Calculated properties

When WGe2 in I4/mmm is calculated with PET-MAD-S 1.6 (machine-learned potential), the modulus of rigidity (Hill average) is 138.1 GPa, the E_VRH is 326.7 GPa, the elastic constant C11 is 319.9 GPa, the elastic constant C12 is 104.3 GPa, the elastic constant C13 is 81.82 GPa and the elastic constant C33 is 368.4 GPa.
We ran PET-OMAD-S (machine-learned potential) on Au2CuPdIn3Sn in Pm (2 + 2 superlattice) and found that its volume is 19.2 Å³ per atom.
When a 2D sheet of indium monotelluride (InTe) (parallel-stacked bilayer, Te on top of Te) is calculated with PBEsol+D3, the bilayer binding energy is 0.170 J m⁻².
We ran SevenNet-0 (machine-learned potential) on rhombohedral Bi₂FeO₆Ru in R3, no. 146 (SL with (m, n) = (1, 1)) and found that its modulus of rigidity (Hill average) is 27.11 GPa, its E_VRH is 73.46 GPa, its maximum phonon frequency at Γ (simulation cell) is 507.3 cm^-1, its polycrystalline Poisson's ratio ν (Hill average) is 0.355, its isotropic aggregate VP is 3.775 km s⁻¹ and its shear sound speed (polycrystalline) is 1.790 km s⁻¹.
We ran MEAM (force field) on hcp magnesium in P6₃/mmc, no. 194 and found that its volume is 23.2 Å³ per atom. When it is measured, the volume is 23.79 Å³/atom (diffraction).
We ran PET-MAD-S 1.6 (machine-learned potential) on NaMgSb in P4/nmm and found that its volume is 27.2 Å³ per atom. Experiment gives NaMgSb (P4/nmm) a volume of 27.57 Å³/atom (diffraction).
We ran PBE+D3(BJ) on a 2D sheet of BiInSeTe₂ (two monolayers in the same orientation, tellurium above indium) and found that its computed band gap Eg is 0.23 eV.
We ran PET-OMAD-S (machine-learned potential) on monoclinic NbSc₂Si₄V in Pm, no. 6 (SL with (m, n) = (2, 2)) and found that its enthalpy of formation is -0.73 eV atom⁻¹.
We ran DFT (LDA) on TaWSi2C4 in I-4 (1 + 1 superlattice) and found that its electronic DOS in a window of about ±0.4 eV centered on the Fermi energy is 0.550 states/eV per atom.
When trigonal HgS₂Zn in P3m1, no. 156 is calculated with revTPSS, the directional harmonic mean hole mass ⟨1/mh*⟩⁻¹ is 0.242 mₑ.
When a 2D sheet of germanium diselenide (GeSe₂) (parallel-stacked bilayer, Se on top of Se) is calculated with PBE+D3(BJ), the workfunction is 5.51 eV.
We ran PBE+D3 on a 2D sheet of gallium(II) sulfide (GaS) (remark: doubtful: it includes the strain energy of another functional's geometry) and found that its enthalpy of formation is -0.68 eV atom⁻¹.
We ran PET-OMat-S (machine-learned potential) on orthorhombic Mg₃S₂Se₄Zn₃ in Pmn2₁, no. 31 (SL with (m, n) = (2, 2)) and found that its enthalpy of formation is -1.01 eV atom⁻¹.
When rhombohedral Li₂NbO₆Ta in R3, no. 146 (SL with (m, n) = (1, 1)) is calculated with DFT (r2SCAN) (remark: doubtful), the electron band mass is 1.30 mₑ.
When a 2D sheet of indium(III) telluride (In₂Te₃) is calculated with PBEsol+D3, the electronic DOS in a window of about ±0.2 eV centered on the Fermi energy is 0.400 states/eV per atom.
We ran DFT (LDA) on hexagonal Cl₂F₂TiZr in P6̄m2, no. 187 (SL with (m, n) = (1, 1)) and found that its volumetric mass density is 3.443 g/cm3, its average nearest-neighbor distance is 2.124 Å, its a-axis length is 4.149 Å, its unit-cell edge length c is 8.021 Å, its mean bond length at the Ti site for 2-fold coordination is 1.970 Å and its mean bond length at the Zr site for 2-fold coordination is 2.041 Å.
We ran DFT-PBEsol on orthorhombic PdSi₃Ti₂V₂ in Pmmm, no. 47 and found that its a-axis length is 3.400 Å, its b is 4.030 Å, its unit-cell edge length c is 7.854 Å, its volumetric mass density is 5.993 g/cm3, its average nearest-neighbor distance is 2.549 Å and its mean bond length at the V site for 12-fold coordination is 2.683 Å.
When trigonal BiNaSe₂ in P3m1, no. 156 is calculated with DFT-PBE, the computed band gap Eg is 1.29 eV.
When hexagonal BrPTi₂ in P6̄m2, no. 187 is calculated with DFT (LDA), the electronic DOS in a window of about ±0.4 eV centered on the Fermi energy is 0.565 states/eV per atom.
When orthorhombic silicon disulfide in Ibam, no. 72 is calculated with optB88-vdW, the computed band gap Eg is 2.51 eV.
When hexagonal N₆NbTa₄V in P6̄, no. 174 (SL with (m, n) = (2, 2)) is calculated with SevenNet-0 (machine-learned potential), the enthalpy of formation is -0.92 eV atom⁻¹.
When NaAgCl2 in Pmmn (2 + 2 superlattice) is calculated with DFT-PBEsol, the volumetric mass density is 3.985 g/cm3, the average nearest-neighbor distance is 2.732 Å, the a-axis length is 3.955 Å, the b is 5.516 Å, the unit-cell edge length c is 7.707 Å and the mean bond length at the Na site for 6-fold coordination is 2.786 Å.
We ran PBE+D3(BJ) on a 2D sheet of In₂SeTe (parallel-stacked bilayer with Se in the hollow position) (remark: doubtful) and found that its electron affinity (EA) is 4.25 eV.
We ran SevenNet-0 (machine-learned potential) on ScInAlN3 in P3m1 and found that its enthalpy of formation is -0.86 eV atom⁻¹.